Computed values

At the HSE06@PBE level, rutile-type ZrO2 shows a theoretical widest gap near the Fermi level of 5.602 eV and a theoretical gap between filled and empty levels of 5.602 eV. Measurements on ZrO2 (P21/c) find a band gap of 5.5 eV.
According to DFT-LDA, AlNbO4 in Cmmm has a theoretical widest gap near the Fermi level of 1.418 eV and a theoretical gap between filled and empty levels of 1.418 eV.
At the GGA-PBEsol level, InTiF4 in P-43m shows a theoretical widest gap near the Fermi level of 3.245 eV and a theoretical gap between filled and empty levels of 0.000 eV.
At the GGA-PBEsol level, a neutral missing germanium atom in SnGeSiN4 in P21/m (calculated in a cell of 28 atoms) shows a theoretical widest gap near the Fermi level of 1.069 eV and a theoretical gap between filled and empty levels of 0.000 eV.